DFT results

Formula & Space group & experimental value & Method & Remark & Calculated band gap E$_{g}$ [eV] \\
\hline
monoclinic Y$_{2}$InSn & P2$_{1}$/m, No. 11 & - & r2SCAN meta-GGA & - & 0.0 \\
CaAsN & P21/m & - & r2SCAN meta-GGA & - & 0.0 \\
tetragonal HfCr$_{2}$Ga$_{4}$ & I4/mmm, No. 139 & - & r2SCAN meta-GGA & - & 0.0 \\
trigonal Cs$_{2}$Gd$_{2}$TeS$_{3}$ & P3m1, No. 156 & - & HSE06 hybrid DFT & - & 1.7 \\
cubic LiNbFeSi & F$\bar{4}$3m, No. 216 & - & r2SCAN meta-GGA & - & 0.7 \\
Ba4PbZr3O12 & Im-3m & - & HSE06 hybrid DFT & - & 3.8 \\
C15H15O2RuS & P-1 & - & HSE06 hybrid DFT & - & 3.2 \\
orthorhombic BaVSeS$_{2}$ & Amm2, No. 38 & - & HSE06 hybrid DFT & - & 0.0 \\
monoclinic Lu$_{4}$Po$_{3}$S$_{4}$ & C2/m, No. 12 & - & r2SCAN+rVV10 & - & 1.1 \\
triclinic IrSi$_{3}$P$_{3}$ & P1, No. 1 & IrSi3P3 (Cm): smallest direct gap = 1.8 eV (powder, diffuse reflectance) & HSE06 hybrid DFT & - & 1.5 \\
orthorhombic Tl$_{3}$I$_{2}$Br & Immm, No. 71 & - & HSE06 hybrid DFT & - & 2.6 \\
hexagonal CaIr$_{3}$Si$_{2}$ & P6/mmm, No. 191 & - & r2SCAN meta-GGA & - & 0.0 \\
triclinic Ce(NH$_{3}$)$_{3}$Cl$_{3}$ & P$\bar{1}$, No. 2 & - & r2SCAN+rVV10 & - & 1.1 \\
rhombohedral Cu$_{6}$PS$_{5}$Br & R3c, No. 161 & Cu6PS5Br (F-43m): band gap = 2.2 eV (powder, UV-vis-NIR diffuse reflectance) & HSE06 hybrid DFT & - & 2.0 \\
cubic Ca$_{2}$Ir$_{3}$O$_{9}$ & Im$\bar{3}$, No. 204 & - & HSE06 hybrid DFT & - & 0.0 \\
monoclinic Ba$_{2}$SrCa$_{3}$Te$_{6}$ & C2/m, No. 12 & - & HSE06 hybrid DFT & - & 2.2 \\
cubic Fr$_{2}$RbCrF$_{6}$ & Fm$\bar{3}$m, No. 225 & - & HSE06 hybrid DFT & - & 5.9 \\
ScIn3S6 & R3 & - & HSE06 hybrid DFT & - & 2.3 \\
C6H6AgNO4 & P21/c & - & HSE06 hybrid DFT & - & 3.1 \\
monoclinic SrCaMnTiO$_{6}$ & P2$_{1}$, No. 4 & - & HSE06 hybrid DFT & - & 2.9 \\
CsSrFeF6 & Imma & - & r2SCAN+U & - & 3.5 \\
orthorhombic MoNi$_{2}$Ir & Pnma, No. 62 & - & r2SCAN meta-GGA & - & 0.0 \\
Li2CaUF8 & I-4 & - & r2SCAN+U & - & 1.9 \\
orthorhombic InNbF$_{5}$ & Imma, No. 74 & - & r2SCAN meta-GGA & - & 0.8 \\
triclinic Er$_{2}$Cu(SO$_{4}$)$_{2}$(TeO$_{3}$)$_{2}$ & P$\bar{1}$, No. 2 & - & HSE06 hybrid DFT & 4f levels left out & 4.3 \\
monoclinic CaBiO$_{3}$ & P2$_{1}$/c, No. 14 & - & GW (G0W0 from r2SCAN) & - & 1.8 \\
monoclinic CsTl$_{2}$InCl$_{4}$ & P2/m, No. 10 & - & HSE06 hybrid DFT & - & 3.1 \\
rhombohedral Ca$_{2}$AgAtO$_{6}$ & R3, No. 146 & - & r2SCAN meta-GGA & - & 0.0 \\
monoclinic Cs$_{6}$AuH$_{2}$Br$_{3}$ & C2/m, No. 12 & - & HSE06 hybrid DFT & - & 3.6 \\
tetragonal Cs$_{2}$TlVSe$_{4}$ & I$\bar{4}$2m, No. 121 & - & HSE06 hybrid DFT & - & 2.4 \\
Sr2MnTe3 & Pnma & - & HSE06 hybrid DFT & - & 2.2 \\
orthorhombic WO(PO$_{4}$) & Fddd, No. 70 & - & HSE06 hybrid DFT & - & 0.8 \\